First-principles data

crystal & symmetry & system & expt. & functional & remark & volume [Å³/atom] \\
\hline
WCo$_{3}$Al$_{2}$ & P4/mmm & ε$_{biax}$ = -0.75% in the (001) plane & - & EAM (force field) & doubtful: it relaxed to a cell whose proportions differ from the given one's by over 8% & 13.9 \\
Ca$_{2}$Sb & P4/nmm & - & Ca2Sb (I4mm): volume 30.04 Å³/atom (diffraction) & r²SCAN+SOC & - & 31.4 \\
RbScGeCl6 & P312 & - & - & r²SCAN & - & 31.5 \\
GaAlBP3 & P3m1 & - & - & DFT-LDA & - & 17.1 \\
Cu2ZnY2Se5 & Cm & - & - & GGA-PBEsol & - & 23.7 \\
Hf2Ru & I4/mmm & - & - & GGA-PBEsol & - & 18.0 \\
WSi3C4 & Amm2 & -1.5% biaxial strain in the (001) plane & - & HSE & - & 10.8 \\
FeIr$_{2}$Rh & I$\bar{4}$m2 & - & - & DFT-LDA & doubtful & 12.9 \\
MgCd$_{2}$P$_{2}$ & P$\bar{3}$m1 & - & - & GGA-PBEsol & - & 20.1 \\
TaZn$_{7}$ & Fm$\bar{3}$m & - & - & r²SCAN & - & 14.8 \\
ZnPb$_{2}$Se$_{3}$ & P$\bar{3}$m1 & - & - & HISS+SOC & - & 25.3 \\
TlIn$_{4}$I$_{2}$Br$_{3}$ & Imm2 & - & - & r²SCAN & - & 39.0 \\